Calculated properties

We ran G₀W₀@r2SCAN on BiCsGeS4 [P21/c, no. 14] (cell and ions relaxed in r2SCAN+rVV10) and found that its calculated E_g is 3.04 eV. In experiments on BiCsGeS4 (monoclinic), the band gap is 2.28 eV.
When CdEr2S4 spinel (r2SCAN-optimized structure) is calculated with DD-r2SCANH (remark: 4f levels left out), the calculated E_g is 2.65 eV. When CdEr2S4 (Fd-3m) is measured, the optical gap is 1.8 eV (spinel, approximate, optical absorption).
We ran HISS on rock-salt EuS [Fm-3m] (on the r2SCAN+rVV10 structure) and found that its calculated E_g is 0.83 eV. In experiments on it, the optical gap is 1.64 eV (at an unstated temperature, by optical absorption).
We ran r2SCANh on rock-salt RbBr [Fm-3m] and found that its calculated E_g is 5.52 eV. In the lab, it shows a band gap of 7.2 eV (rock salt, mostly low-temperature values).
We ran HSE06 with spin-orbit coupling on rocksalt barium telluride [Fm-3m, no. 225] (cell and ions relaxed in r2SCAN+rVV10) and found that its calculated E_g is 2.01 eV.
We ran r2SCAN0 on AgIO3 (silver iodate) [Pca21, no. 29] (cell and ions relaxed in r2SCAN+rVV10) and found that its calculated E_g is 4.86 eV. As measured, it has a band gap of 3.4 eV (approximate value).
We ran PBE0 on Sr(OH)2 (strontium hydroxide) [Pnma, no. 62] and found that its calculated E_g is 6.59 eV.
We ran G₀W₀@PBE on CsErSe3Zn [Cmcm, no. 63] (cell and ions relaxed in r2SCAN+rVV10) (remark: 4f levels left out) and found that its calculated E_g is 3.62 eV. Measurements on it find an optical gap of 2.56 eV (for the face normal to the 10.9 Å axis, at an unstated temperature, by optical absorption, on a single crystal).
When cotunnite-type barium bromide (cell and ions relaxed in r2SCAN+rVV10) is calculated with G₀W₀@PBE, the calculated E_g is 6.54 eV.
When cesium silver antimony chloride double perovskite is calculated with DFT (PBE), the calculated E_g is 1.38 eV.
When ISSc [Pmmn, no. 59] is calculated with vdW-DF-cx, the calculated E_g is 1.52 eV.
When alpha-As2BaZn2 [Pnma, no. 62] (r2SCAN-optimized structure) is calculated with G₀W₀@r2SCAN, the calculated E_g is 0.94 eV. In the lab, As2BaZn2 (tetragonal ThCr2Si2-type (beta), I4/mmm) shows a band gap of 0.23 eV (ceramic, four-probe dc conductivity).
We ran r2SCAN0 on layered LiO2V and found that its calculated E_g is 3.71 eV.
We ran G₀W₀@r2SCAN, plus r2SCAN's shift by spin-orbit coupling on BaNaO9P3 [P212121, no. 19] (r2SCAN-optimized structure) and found that its calculated E_g is 9.26 eV.
We ran PBE0 on T′-neodymium cuprate [I4/mmm, no. 139] (after r2SCAN+U structural relaxation) (remark: 4f levels left out) and found that its calculated E_g is 3.08 eV.
When ErPdBi [F-43m] is calculated with vdW-DF2 (remark: 4f levels left out), the calculated E_g is 0.00 eV.
When FeBr2 (iron(II) bromide) [P-3m1, no. 164] is calculated with PBE0, the calculated E_g is 4.32 eV.
We ran r2SCAN0 on AgCs2F4 [Cmce, no. 64] (r2SCAN-optimized structure) and found that its calculated E_g is 3.73 eV. Measurements on AgCs2F4 (phase not stated) find an optical gap of 2.2 eV (optical absorption).
We ran HSE06+D3 on Ba4O10Ru3 [Cmce, no. 64] and found that its calculated E_g is 1.66 eV.
We ran r2SCAN+rVV10 on Cs2Cd3Te4 [Ibam] and found that its calculated E_g is 2.17 eV. In the lab, it shows a band gap of 2.45 eV (single crystal, direct, undoped).
We ran G₀W₀@r2SCAN, plus r2SCAN's shift by spin-orbit coupling on alpha-bismuth tantalate (r2SCAN-optimized structure) and found that its calculated E_g is 4.37 eV. When BiTaO4 (P-1) is measured, the band gap is 3.06 eV (powder, UV-vis diffuse reflectance).
We ran CAM-B3LYP on orthorhombic iodine [Cmce, no. 64] (cell and ions relaxed in r2SCAN+rVV10) and found that its calculated E_g is 4.24 eV. As measured, it has a band gap of 1.3 eV.
We ran G₀W₀@HSE06 on hexagonal cadmium sulfide (cell and ions relaxed in r2SCAN+rVV10) and found that its calculated E_g is 2.75 eV. In experiments on CdS (P63mc), the band gap is 2.58 eV (at 1.3 K).
When H3O6RbSe2 [P212121, no. 19] (r2SCAN-optimized structure) is calculated with DD-RSH-CAM with spin-orbit coupling, the calculated E_g is 7.92 eV. Experiment gives it an optical gap of 4.84 eV (single crystal, 293 K, optical absorption edge).